Simulation summary

Crystal & Symmetry & System & Theory & Computed bandgap [eV] & experiment \\
\hline
MgZn3O4 & I-42m & -1.2% biaxial strain in the (001) plane & DFT (PBEsol) & 1.3 & Mg0.25Zn0.75O (alloy, wurtzite, P63mc): band gap = 3.8 eV (film, 300 K, optical absorption) \\
1T-HfSe2 & P-3m1 & - & rev-vdW-DF2 & 0.3 & band gap = 1.13 eV (CdI2 type, indirect, optical absorption) \\
AuLaO$_2$ & No. 166 & on the lattice of LaAgO2 & PBEsol+D3(BJ)+U & 2.9 & - \\
Tl$_4$Ag & No. 229 & at 2 GPa & r2SCAN meta-GGA & 0.0 & - \\